{"formula": "TiZrSr₂O₆", "sg": "#87", "case": "(100)-oriented surface, slab thickness = 8.3 Å", "xc": "LDA+U", "calculated lowest direct band-gap energy E_dir [eV]": 3.356}
{"formula": "InAlN2", "sg": "R3m", "case": "(11-20) surface, 9.9 Å film", "xc": "r2SCAN meta-GGA", "calculated lowest direct band-gap energy E_dir [eV]": 1.319, "expt.": "Al0.5In0.5N (alloy, wurtzite, P63mc): optical gap = 2.56 eV (film, sputtered on sapphire, degenerate n-type 10^20-10^21 cm-3, Burstein-Moss shifted)"}
{"formula": "Ga₂ZnS₄", "sg": "#166", "xc": "PBE+D3(BJ)", "calculated lowest direct band-gap energy E_dir [eV]": 1.158}
{"formula": "Sb2S3", "sg": "Pnma", "case": "sheet, 2 layers", "xc": "r2SCAN+rVV10", "calculated lowest direct band-gap energy E_dir [eV]": 1.558, "expt.": "bulk Sb2S3 (Pnma): smallest direct gap = 1.72 eV (single crystal, optical absorption)"}
{"formula": "GaLiSe₂", "sg": "#160", "xc": "HSE06 hybrid DFT", "calculated lowest direct band-gap energy E_dir [eV]": 0.820, "expt.": "GaLiSe2 (Pna21): band gap = 3.65 eV (single crystal, 298 K)"}
{"formula": "GaAlB2N4", "sg": "Cm", "xc": "HSE06@PBE", "calculated lowest direct band-gap energy E_dir [eV]": 5.409}
{"formula": "AlSc₂N₃", "sg": "#71", "case": "(001)-oriented surface, slab thickness = 18.5 Å", "xc": "DFT (PBE)", "calculated lowest direct band-gap energy E_dir [eV]": 0.735}
{"formula": "BiSbSe₂Te", "sg": "#166", "case": "nanosheet, 3-layer stack", "xc": "PBE+D3(BJ)", "calculated lowest direct band-gap energy E_dir [eV]": 0.441, "expt.": "bulk BiSbSe2Te (tetradymite solid solution, R-3m): band gap = 0.3 eV (77 K, scanning tunneling spectroscopy)"}
{"formula": "BiSbS₃", "sg": "#8", "case": "nanosheet, 1-layer", "xc": "HSE06@PBE", "calculated lowest direct band-gap energy E_dir [eV]": 1.990}
{"formula": "GeSc₂SeTe₃", "sg": "#44", "case": "(010)-oriented surface, slab thickness = 11.6 Å", "xc": "HSE06 hybrid DFT", "calculated lowest direct band-gap energy E_dir [eV]": 1.337}
{"formula": "akimotoite (MgSiO₃)", "sg": "#148", "case": "(112̄0)-oriented surface, slab thickness = 9.6 Å", "xc": "HSE06@PBE", "calculated lowest direct band-gap energy E_dir [eV]": 5.284, "expt.": "bulk MgSiO3 (enstatite, Pbca): band gap = 8.8 eV (300 K, normal-incidence specular reflectance)"}
{"formula": "gray antimony (Sb)", "case": "(112̄0)-oriented surface, slab thickness = 6.6 Å", "xc": "revPBE+D3(BJ)", "calculated lowest direct band-gap energy E_dir [eV]": 0.518}
{"formula": "SrCdF4", "sg": "R-3m", "case": "(11-20) surface, 7.9 Å film", "xc": "revTPSS", "calculated lowest direct band-gap energy E_dir [eV]": 4.581}
{"formula": "CsNa2BO3", "sg": "Pmmn", "case": "(100) surface, 14.7 Å film", "xc": "HSE06@PBE", "calculated lowest direct band-gap energy E_dir [eV]": 3.768}
{"formula": "Ge3Si", "sg": "P63mc", "case": "(10-10) surface, 13.6 Å film, hydrogen-capped", "xc": "rSCAN", "calculated lowest direct band-gap energy E_dir [eV]": 0.943}
{"formula": "Sr₂PH", "sg": "#156", "case": "(112̄0)-oriented surface, slab thickness = 4.4 Å", "xc": "DFT (PBEsol)", "calculated lowest direct band-gap energy E_dir [eV]": 1.521}
{"formula": "roquesite (InCuS₂)", "case": "(110)-oriented surface, slab thickness = 7.8 Å", "xc": "HSE06 hybrid DFT", "calculated lowest direct band-gap energy E_dir [eV]": 1.750, "expt.": "bulk InCuS2 (chalcopyrite, I-42d): band gap = 1.53 eV (300 K)"}
{"formula": "In2Al3Sb5", "sg": "R3m", "xc": "DFT-LDA", "calculated lowest direct band-gap energy E_dir [eV]": 0.506}
{"formula": "Hf2ZrSe6", "sg": "C2/m", "xc": "PBE0@PBE", "calculated lowest direct band-gap energy E_dir [eV]": 1.891}
{"formula": "PbGeS3", "sg": "P21/c", "case": "sheet, 1 layer", "xc": "rev-vdW-DF2", "calculated lowest direct band-gap energy E_dir [eV]": 2.191, "expt.": "bulk PbGeS3 (monoclinic, P21/c): band gap = 2.4 eV"}
{"formula": "HgPbSeTe", "sg": "#186", "case": "nanosheet, 1-layer", "xc": "HSEsol", "calculated lowest direct band-gap energy E_dir [eV]": 1.028}
{"formula": "InTe", "sg": "#12", "case": "(010)-oriented surface, slab thickness = 6.7 Å", "xc": "HSEsol", "remark": "doubtful: the step to a band edge, which was taken from another method's bands, may not hold here", "calculated lowest direct band-gap energy E_dir [eV]": 0.757, "expt.": "bulk InTe (tetragonal TlSe-type, I4/mcm): band gap = 0.4 eV (77 K, scanning tunnelling spectroscopy)"}
{"formula": "Sn2S3Se", "sg": "Cm", "xc": "r2SCAN+D3(BJ)", "calculated lowest direct band-gap energy E_dir [eV]": 1.479}
{"formula": "Al₂GaLi₃O₆", "sg": "#12", "case": "(100)-oriented surface, slab thickness = 4.3 Å", "xc": "PBE0@PBE", "calculated lowest direct band-gap energy E_dir [eV]": 4.665}